Computed values

Within PBEsol, fcc rhodium is found to have a density of states within about 0.4 eV of the Fermi level of 1.349 states/eV per atom, a shear modulus (Hill average) of 174.2 GPa, a Young's modulus (Hill average) of 437.0 GPa, an elastic constant C11 of 472.1 GPa, an elastic constant C12 of 208.5 GPa and an elastic constant C44 of 209.9 GPa. In the lab, it shows a shear modulus of 153 GPa, a Young's modulus of 379.06 GPa (fcc), a C11 of 413 GPa (single crystal), a C12 of 194 GPa (fcc, 300 K) and a C44 of 184 GPa (fcc, 300 K).

HfNbCSi (P4/mmm) was studied in PET-OMat-S (machine-learned potential), where its energy of formation equals -0.10 eV per atom.

Within PBEsol, dihafnium silicide (I4/mcm, #140) (remark: doubtful) is found to have a resistivity at 300 K of 22.6 μΩ cm.

Within PBEsol, B2 ruthenium monosilicide is found to have an energy of formation of -0.72 eV per atom. Measurements on RuSi (phase not stated) find a formation enthalpy of -15.9 kcal/mol (298 K).

Within PBE+D3(BJ), 2H-tin disulfide (P3̄m1, #164) (+1.5% biaxial strain parallel to (0001)) is found to have a lattice constant a of 3.723 Å, a mean distance to the nearest neighbour of 2.598 Å, a shortest distance from Sn to its first shell of neighbours of 2.598 Å and a longest distance from Sn to its first shell of neighbours of 2.598 Å. As measured, unstrained SnS2 (P-3m1) has a = 3.649 Å (powder X-ray diffraction).

Within PBE, LaGeSi (P6₃/mmc, #194) is found to have a density of states within about 0.2 eV of the Fermi level of 0.720 states/eV per atom.

MgCu2-type Rh₂Ba (lattice fixed to that of BaPt₂) was studied in LDA, where its density of states within about 0.2 eV of the Fermi level equals 1.400 states/eV per atom.

rutile SnO2 (P42/mnm) (started as Pnnm) was studied in MS2 (remark: doubtful: it includes the strain energy of another functional's geometry), where its energy of formation equals -1.79 eV per atom. As measured, it has a formation enthalpy of -577.6 kJ/mol (298 K).